First-principles data

With MACE-MPA-0 (machine-learned potential), we obtain for CaScSe2 (P4/mmm) a cell volume per atom of 23.2 Å³/atom.

With DFT (PBEsol), we obtain for Sc2In3GaN6 (C2/m) a cell volume per atom of 11.6 Å³/atom.

With DFT (PBEsol), we obtain for monoclinic In4ScYN6 (C2/m, No. 12) a cell volume per atom of 12.7 Å³/atom.

Calculations on monoclinic InBa2Te4 (P2_1/m, No. 11) with DFT (PBEsol) yield a cell volume per atom of 36.6 Å³/atom.

Calculations on Zr4FeAg (P4/mcc) with PET-OMat-S (machine-learned potential) yield a cell volume per atom of 20.2 Å³/atom.

With DFT-LDA, we obtain for trigonal potassium hexafluorostannate (P-3m1, No. 164) a cell volume per atom of 13.8 Å³/atom.

With BEEF-vdW, we obtain for Li3Ag2O4 (C2/m) a cell volume per atom of 11.7 Å³/atom.

Calculations on tetragonal Cd2Zn4Ru (I4/mmm, No. 139) with HSE06 hybrid DFT yield a cell volume per atom of 17.2 Å³/atom.

With HSE06+D3, we obtain for BiSb5Se9 (Cm) a cell volume per atom of 27.5 Å³/atom.

In experiments on AgAlO2 (P63/mmc), the volume is 11.09 Å³/atom (diffraction). Calculations on alpha-silver aluminate with HSE06 hybrid DFT yield a cell volume per atom of 11.0 Å³/atom.

With EAM (force field), we obtain for rhombohedral Ni2PdPt (R3m, No. 160) a cell volume per atom of 12.9 Å³/atom.

Calculations on Ag7AuCuSn2 (Cm) with r2SCAN meta-GGA yield a cell volume per atom of 17.8 Å³/atom.

With DFT (PBEsol), we obtain for trigonal Zn3Si2GeC3S3 (P31m, No. 157) a cell volume per atom of 14.2 Å³/atom.

Calculations on Sb8Se3 (C2/m) with r²SCAN+rVV10 yield a cell volume per atom of 29.3 Å³/atom.

Calculations on triclinic AsP3 (P-1, No. 2) with r²SCAN+D3(BJ) yield a cell volume per atom of 20.5 Å³/atom.

With DFT (PBEsol), we obtain for Pd2PtNi5 (Cmmm) a cell volume per atom of 12.1 Å³/atom.

Calculations on monoclinic AuCdTi2 (P2_1/m, No. 11) with DFT (PBEsol) yield a cell volume per atom of 17.2 Å³/atom.

Calculations on monoclinic CuAuK4P2 (C2/m, No. 12) with MACE-MPA-0 (machine-learned potential) yield a cell volume per atom of 27.1 Å³/atom.

Calculations on monoclinic ordered Zn0.5Cd0.5SiAs2 (C2, No. 5) with r2SCAN meta-GGA yield a cell volume per atom of 22.7 Å³/atom.

Calculations on monoclinic ordered Mg0.2Hg0.8Se0.4S0.4Te0.2 (C2, No. 5) with SevenNet-0+D3(BJ) (machine-learned potential) yield a cell volume per atom of 28.2 Å³/atom.

Calculations on triclinic Ga2InB2N5 (P1, No. 1) with PET-OMat-S (machine-learned potential) yield a cell volume per atom of 9.7 Å³/atom.

With r2SCAN meta-GGA, we obtain for orthorhombic AlTaZrC (Imm2, No. 44) a cell volume per atom of 15.6 Å³/atom.

Calculations on orthorhombic SnZnCo (Ama2, No. 40) with r2SCAN meta-GGA yield a cell volume per atom of 16.8 Å³/atom.

Calculations on tetragonal HgCdSiSe4 (I-4, No. 82) with MACE-MPA-0 (machine-learned potential) yield a cell volume per atom of 27.8 Å³/atom.

In experiments on NiTiO3 (R-3), the volume is 10.08 Å³/atom (diffraction). With SevenNet-l3i5 (machine-learned potential), we obtain for ilmenite NiTiO3 (R-3) a cell volume per atom of 10.4 Å³/atom.

With HSE06+D3, we obtain for monoclinic InSb3Se2Te4 (Pm, No. 6) a cell volume per atom of 30.4 Å³/atom.

With PET-OMat-S (machine-learned potential), we obtain for monoclinic ordered Mg0.2Zn0.5Hg0.3S0.6Se0.4 (C2, No. 5) a cell volume per atom of 24.0 Å³/atom.

Calculations on YMoO4 (I41/amd) with DFT (PBEsol) yield a cell volume per atom of 14.1 Å³/atom.

Calculations on trigonal PdIrBaO6 (P312, No. 149) with MACE-MPA-0 (machine-learned potential) yield a cell volume per atom of 15.8 Å³/atom.

With r2SCAN meta-GGA, we obtain for tetragonal K2SBrCl5 (I4mm, No. 107) a cell volume per atom of 26.5 Å³/atom.

Calculations on CdCl2-type cadmium bromide (R-3m, No. 166) with MACE-MPA-0+D3(BJ) (machine-learned potential) yield a cell volume per atom of 28.5 Å³/atom.

With r2SCAN meta-GGA, we obtain for tetragonal TlIr2U2 (P4/mbm, No. 127) (remark: doubtful) a cell volume per atom of 21.4 Å³/atom.